Simulation summary

wurtzite GaN [P6_3mc], +4.5% equibiaxial strain in (0001) by DFT-PBE (remark: doubtful) -> average electronic part of the relative permittivity 6.670, n∞ (orientational average) 2.583 [experimental value: unstrained GaN (P63mc): electronic permittivity = 5.5; unstrained GaN (wurtzite, P63mc): refractive index = 2.4 (at 555 nm, 300 K)]
Sb2Se3 [Pnnm] by HSE06@PBE -> computed VBM–CBM gap 0.68 eV [experimental value: Sb2Se3 (Pnma): band gap = 1.18 eV (298 K)]
InGa4N5 [R3m], +3% equibiaxial strain in (0001) by DFT-PBEsol -> volume 12.9 Å3/atom
InAl3N4 [P3m1], under an applied pressure of 8 GPa by DFT-PBEsol -> change in cell volume -4.032 %
DyPtBi [F-43m], (001) in-plane biaxial strain of -2.25%, no out-of-plane cell relaxation by PET-OMat-S (machine-learned potential) -> elastic strain energy 17.47 meV per atom, mean biaxial stress (tension positive) -5.273 GPa
MgSiN2 [P-6m2] by r²SCAN+D3(BJ) -> computed VBM–CBM gap 0.00 eV [experimental value: MgSiN2 (wurtzite-type superstructure, orthorhombic, Pna21): band gap = 5.6 eV (powder, X-ray absorption and emission spectroscopy)]
TaSn4S10 [P-3m1], +1.6% axial strain in the [1-100] direction by rVV10 -> density of electronic states g(E) within roughly 0.4 eV on either side of the Fermi level 0.181 states/eV per atom, elastic strain energy 2.040 meV per atom, σ_uniaxial (tensile > 0) 1.734 GPa
ZrCo2 [Fd-3m], on the lattice of ZrW2 by vdW-DF -> density of electronic states g(E) within roughly 0.2 eV on either side of the Fermi level 1.749 states/eV per atom, spin polarization near the Fermi level -50.49 %, largest single-site spin moment (m_max) 1.308 Bohr magnetons